Computed values

According to PBEsol, monoclinic As4 Ca1 Ni4 Sr1 (C2/m, No. 12) has a computed energy band gap of 0.0 eV.
At the PET-OMAD-S+D3(BJ) (machine-learned potential) level, a neutral Sb vacancy (site 3 of 4) in triclinic Sb4 Se3 Te3 (P1, No. 1) (30-site supercell, all Δμ = 0 relative to the elemental phases) shows a formation energy E_f of 1.2 eV.
According to PBEsol, the (010) surface of ThWB4 (Cmmm) (9.6 Å film) has a workfunction of 3.2 eV.
At the HSE06 level, hexagonal S2 Sc1 Tl1 (P6_3/mmc, No. 194) shows a computed direct gap Eg,dir of 2.710 eV.
According to HSE06, a two-dimensional (2D) nanosheet of hexagonal GaS (4-layer-thick film) has an ionization potential (IP) of 6.2 eV. When GaS (P63/mmc) is measured, the ionisation energy is 6.5 eV.
According to PW91, rocksalt LaSe(001) surface (film 18.3 angstroms in thickness) has a density of states within about 0.2 eV of the Fermi energy of 0.603 states/eV per atom.
According to LDA, orthorhombic Al1 In1 N2(010) surface (Pmc2_1, No. 26) (film 11.6 angstroms in thickness) (remark: doubtful: it includes the strain energy of another functional's geometry) has a surface energy per unit area of 1.7 J m-2.
At the PBE level, B substituting for Ga in GaAl3 (C2/m) (1 in 9) shows a ⟨dNN⟩ (dopant site, 12-fold coordination) of 2.825 Å and a volumetric strain based on volume per atom of -0.513 %.
According to r2SCAN, the (11-20) surface of wurtzite GaAs (P63mc) (12.0 Å film) has a conduction band minimum below the vacuum level of 3.8 eV. In experiments on GaAs (cubic, F-43m), the electron affinity is 4.07 eV.
According to PBE, the (11-20) surface of Ta6C2N (P312) (8.1 Å film) (remark: doubtful: the cell's symmetry or starting geometry may have kept it from a lower structure) has a mean nearest-neighbour distance of 2.128 Å, a distance between the top and bottom atomic planes of the slab of 6.719 Å and a separation of the closest pair of atoms of 2.049 Å.
According to LDA, trigonal N2 Si1 Zn1(11-20) surface (P3m1, No. 156) (film 7.7 angstroms in thickness) has a conduction band minimum below the vacuum level of 4.5 eV.
At the r2SCAN level, triclinic Ge4 Mg4 N7 S1 (P1, No. 1) (long dopant–dopant distance) (remark: doubtful: the cell isn't fully relaxed) shows a computed maximum bandgap in the neighbourhood of the Fermi energy of 2.662 eV and a computed gap between the highest occupied and lowest unoccupied levels of 0.000 eV.
At the PBE level, a neutral Mo vacancy (site 1 of 2) in monoclinic Mo2 Nb2 Se5 Te3 (Pm, No. 6) (24-site supercell, all Δμ = 0 relative to the elemental phases) (remark: doubtful: it includes the strain energy of another functional's geometry) shows a formation energy E_f of 3.3 eV.
According to PBE+D3(BJ), alpha-quartz GeO2(0001) surface (film 9.5 angstroms in thickness) has an ionization potential (IP) of 8.2 eV.
According to LDA, a film, in (110) orientation, of Al1 N2 Sc1 (~8 Å thick ({100} of the parent cubic lattice), outermost Sc replaced by Ga) has an ionization potential (IP) of 5.2 eV.
According to optB88-vdW, cubic Cs2 F6 Si1(110) surface (Fm-3m, No. 225) (film 12.5 angstroms in thickness) has a conduction band minimum below the vacuum level of 1.8 eV.
At the LDA+SOC level, a two-dimensional (2D) nanosheet of rhombohedral Ge1 Sb2 Se2 Te2 (R3m, No. 160) (1 monolayer) (remark: doubtful) shows a workfunction of 4.6 eV.
At the PBE+D3(BJ) level, a two-dimensional (2D) nanosheet of rhombohedral S2 Ta1 (R-3m, No. 166) (4-layer-thick film) shows a workfunction of 5.1 eV. When S2 Ta1 (P63/mmc) is measured, the work function is 5.6 eV.
According to PBE, a two-dimensional (2D) nanosheet of Se1 Sn1 Te1 (remark: doubtful) has an ionization potential (IP) of 5.5 eV.
According to PBEsol, orthorhombic In2 Li2 N8 Nb3 Ta1 (C222, No. 21) has a mean bond length at the Nb site for 6-fold coordination of 2.200 Å.
According to PBE, trigonal Mn1 Nb1 P2 (P-3m1, No. 164) has an a-axis lattice constant of 3.317 Å, a unit-cell edge length c of 6.064 Å, a calculated density of 6.029 g cm⁻³, a mean nearest-neighbour distance of 2.396 Å and a mean bond length at the Nb site for 6-fold coordination of 2.547 Å.
At the LAK level, orthorhombic S1 Se1 Sn1(110) surface (Imma, No. 74) (film 10.6 angstroms in thickness) shows a conduction band minimum below the vacuum level of 5.0 eV.
According to vdW-DF-cx, a two-dimensional (2D) nanosheet of monoclinic Mo4 S1 Te7 (Pm, No. 6) (2-layer-thick film) (remark: doubtful) has a workfunction of 4.5 eV.
At the r2SCAN level, monoclinic C1 Ge3 Si6 Sn2 (Cm, No. 8) shows a density of states within about 0.4 eV of the Fermi energy of 0.150 states/eV per atom.
According to PBE+D3(BJ), the (100) surface of Li2CaGeO4 (I-42m) (12.8 Å film) has a conduction band minimum below the vacuum level of 3.4 eV.
According to vdW-DF2, Sn substituting for Sb (next to 1 Al and 3 In) in In2AlAsSb2 (P3m1) (1 in 8) has a density of states within about 0.4 eV of the Fermi energy of 0.135 states/eV per atom.
According to PET-MAD-S 1.6 (machine-learned potential), monoclinic N5 Re18 Se1 (P2, No. 3) (pair in the middle configuration) has an E_int of the pair (< 0 for attraction) of -0.532 eV.
According to GFN1-xTB (tight binding), As substituting for Ge in SiGe (R-3m) (under -1% of biaxial strain in the (0001) plane ({111} on the underlying cubic axes), 1 in 14) has a computed gap between the highest occupied and lowest unoccupied levels of 0.000 eV.
According to LDA, monoclinic Bi4 I4 S3 Se1 (Pm, No. 6) has a volume per atom of 30 Å3/atom.
According to PBEsol, cubic BAs has an a-axis lattice constant of 4.774 Å. Measurements on BAs (F-43m) find a = 4.78 Å (zincblende, 298 K).
At the MACE-MPA-0 (machine-learned potential) level, Mn2FeCo2Ni7 (Pm) shows a K0 of 188 GPa.
At the PBE0@PBE level, zircon-type BNbO4(110) surface (film 4.4 angstroms in thickness) shows an ionization potential (IP) of 9.4 eV.